[r2SCAN] tetragonal Fe2Si2Y (103) (I4/mmm, no. 139): work function φ = 3.90 eV
[r2SCAN] tetragonal Au3Ga4Sr (102) (P4/mmm, no. 123): work function φ = 3.91 eV
[r2SCAN] MnP-type nickel monosilicide (011) (Pnma, no. 62), non-spin-polarized: work function φ = 4.79 eV; vs experimental value: NiSi (Pnma): work function 4.82 eV
[r2SCAN] tetragonal distrontium rhodate (001) (I4/mmm, no. 139): work function φ = 3.17 eV
[PBEsol] hexagonal Sn3Zr5 (10-10) (P6_3/mcm, no. 193): work function φ = 4.36 eV
[r2SCAN] tetragonal Co4Fe3 (110) (I4/mmm, no. 139): work function φ = 4.92 eV
[r2SCAN] orthorhombic RhY3 (011) (Pnma, no. 62): work function φ = 2.99 eV
[r2SCAN+rVV10] NiAs-type cobalt arsenide (21-30): work function φ = 4.98 eV
[r2SCAN] CaNi5 (P6/mmm), (30-31) surface: work function φ = 3.80 eV
[r2SCAN] tetragonal Co4Pt (231) (I4/m, no. 87): work function φ = 4.65 eV
[r2SCAN] tetragonal Fe3Rh (114) (P4/mmm, no. 123): work function φ = 4.15 eV
[r2SCAN] rhombohedral Co8HfMnTi2 (11-20) (R3m, no. 160): work function φ = 4.20 eV
[r2SCAN] orthorhombic AuCa2Si2 (121) (Immm, no. 71): work function φ = 3.22 eV
[r2SCAN] A15 trivanadium silicide (210) (Pm-3n, no. 223): work function φ = 4.35 eV; vs experimental value: V3Si (A15 (beta-tungsten structure), Pm-3n): work function 4.4 eV ((001) face, previous measurement quoted)
[r2SCAN] monoclinic Mn2Pd3Sn (101) (C2/m, no. 12): work function φ = 4.16 eV
[r2SCAN+rVV10] rock salt tin(II) selenide (311) (Fm-3m, no. 225): work function φ = 4.03 eV; vs experimental value: SnSe (Pnma): work function 3.9 eV
[r2SCAN] tetragonal BaGe2Mn2 (103) (I4/mmm, no. 139): work function φ = 3.38 eV
[r2SCAN] orthorhombic CaCoSi2 (110) (Cmcm, no. 63), non-spin-polarized: work function φ = 2.89 eV
[r2SCAN] tetragonal InTi (110) (P4/mmm, no. 123): work function φ = 4.06 eV
[PBEsol] tetragonal GeLa3 (120) (P4_2/n, no. 86): work function φ = 2.98 eV
[r2SCAN] tetragonal Ni5Sc4Ti (112) (P4/mmm, no. 123), non-spin-polarized: work function φ = 3.40 eV
[r2SCAN] Hf2TcZn (Fm-3m), (110) surface: work function φ = 4.35 eV
[r2SCAN] Hf2TcCo (Fm-3m), (331) surface: work function φ = 4.10 eV
[r2SCAN] orthorhombic CaNi3Zn2 (100) (Cmmm, no. 65), non-spin-polarized: work function φ = 3.82 eV
[r2SCAN+rVV10] orthorhombic Ag2Bi2La (151) (Cmcm, no. 63): work function φ = 4.12 eV
[r2SCAN] monoclinic InPt (101) (C2/m, no. 12): work function φ = 4.60 eV
[r2SCAN] tetragonal LaRh2Ti2 (105) (I4/mmm, no. 139): work function φ = 3.16 eV
[r2SCAN] orthorhombic BCo2Fe (121) (Pnma, no. 62): work function φ = 4.77 eV
[r2SCAN] cubic CoMn (210) (Pm-3m, no. 221): work function φ = 4.04 eV
[r2SCAN] orthorhombic Fe5Ir3 (221) (Cmmm, no. 65): work function φ = 4.94 eV
[r2SCAN] cubic CuPt7 (110) (Fm-3m, no. 225): work function φ = 5.26 eV
[r2SCAN] tetragonal AlLaPd2Zn (103) (P4/nmm, no. 129): work function φ = 3.75 eV